Calculated properties

## Mn₃FeNb₈O₂₄ (space group No. 3)
r2SCAN+U results
gap slope with pressure: -34.2 meV/GPa
computed gap slope with log volume: 5.09 eV
computed least direct gap slope with log volume: 5.20 eV
log moment slope with log volume: 0.10
hydrostatic bulk modulus: 149 GPa

## C₉H₁₈S₂Te (space group No. 4)
r2SCAN+rVV10 results
gap slope with pressure: -35.7 meV/GPa
computed gap slope with log volume: 0.42 eV
computed least direct gap slope with log volume: 0.33 eV
hydrostatic bulk modulus: 11.9 GPa

## NaC₃O₃ (space group No. 70)
r2SCAN meta-GGA results
gap slope with pressure: -92.3 meV/GPa
computed gap slope with log volume: 2.55 eV
computed least direct gap slope with log volume: 1.65 eV
hydrostatic bulk modulus: 27.6 GPa

## EuCuTeF (space group P4/nmm)
r2SCAN meta-GGA results
gap slope with pressure: -39.8 meV/GPa
computed gap slope with log volume: 2.30 eV
computed least direct gap slope with log volume: 2.38 eV
log moment slope with log volume: 0.02
hydrostatic bulk modulus: 57.7 GPa

## Ca5Te4Se (space group Immm)
r2SCAN+rVV10 results
gap slope with pressure: -63.9 meV/GPa
computed gap slope with log volume: 2.77 eV
computed least direct gap slope with log volume: 2.01 eV
hydrostatic bulk modulus: 43.4 GPa

## SrMn2CrF8 (space group Cmmm)
r2SCAN+U results
gap slope with pressure: -58.0 meV/GPa
computed gap slope with log volume: 4.16 eV
computed least direct gap slope with log volume: 3.70 eV
log moment slope with log volume: 0.07
hydrostatic bulk modulus: 71.7 GPa

## CsNiCl₃ (space group No. 194)
r2SCAN+U+rVV10 results
gap slope with pressure: -34.7 meV/GPa
computed gap slope with log volume: 0.78 eV
computed least direct gap slope with log volume: 0.68 eV
log moment slope with log volume: 0.03
hydrostatic bulk modulus: 22.4 GPa
lab value: bulk modulus = 22 GPa (295 K, from ultrasonic elastic constants)

## C₁₂H₂₀N₆O₂ (space group No. 2)
r2SCAN+rVV10 results
gap slope with pressure: -92.9 meV/GPa
computed gap slope with log volume: 1.16 eV
computed least direct gap slope with log volume: 0.57 eV
hydrostatic bulk modulus: 12.4 GPa

## NH₄CdBr₃ (space group No. 62)
r2SCAN+rVV10 results
gap slope with pressure: 49.8 meV/GPa
computed gap slope with log volume: -1.11 eV
computed least direct gap slope with log volume: -1.23 eV
hydrostatic bulk modulus: 22.2 GPa

## AlCr₅S₈ (space group No. 216)
r2SCAN meta-GGA results
gap slope with pressure: -32.2 meV/GPa
computed gap slope with log volume: 3.08 eV
computed least direct gap slope with log volume: -1.07 eV
log moment slope with log volume: 0.31
hydrostatic bulk modulus: 95.5 GPa

## Ca₃Si₂O₇ (space group No. 46)
r2SCAN meta-GGA results
gap slope with pressure: 51.5 meV/GPa
computed gap slope with log volume: -4.70 eV
computed least direct gap slope with log volume: -4.51 eV
hydrostatic bulk modulus: 91.2 GPa

## AgWO₄ (space group No. 13)
r2SCAN meta-GGA results
gap slope with pressure: -4.6 meV/GPa
computed gap slope with log volume: 0.46 eV
computed least direct gap slope with log volume: 1.03 eV
log moment slope with log volume: -0.10
hydrostatic bulk modulus: 98.6 GPa

## C₂₄H₂₀N₆O₂ (space group No. 2)
r2SCAN+rVV10 results
gap slope with pressure: 34.9 meV/GPa
computed gap slope with log volume: -0.52 eV
computed least direct gap slope with log volume: -0.51 eV
hydrostatic bulk modulus: 14.9 GPa

## CuV₃(PO₄)₄ (space group No. 6)
r2SCAN+U results
gap slope with pressure: -22.2 meV/GPa
computed gap slope with log volume: 1.27 eV
computed least direct gap slope with log volume: 0.39 eV
log moment slope with log volume: 0.05
hydrostatic bulk modulus: 57.2 GPa

## K₄Fe₃F₁₂ (space group No. 12)
r2SCAN+U results
gap slope with pressure: -14.7 meV/GPa
computed gap slope with log volume: 0.70 eV
computed least direct gap slope with log volume: 0.30 eV
log moment slope with log volume: 0.03
hydrostatic bulk modulus: 47.4 GPa

## Ca₇GeN₆ (space group No. 60)
r2SCAN meta-GGA results
gap slope with pressure: 53.7 meV/GPa
computed gap slope with log volume: -4.49 eV
computed least direct gap slope with log volume: -4.51 eV
hydrostatic bulk modulus: 83.6 GPa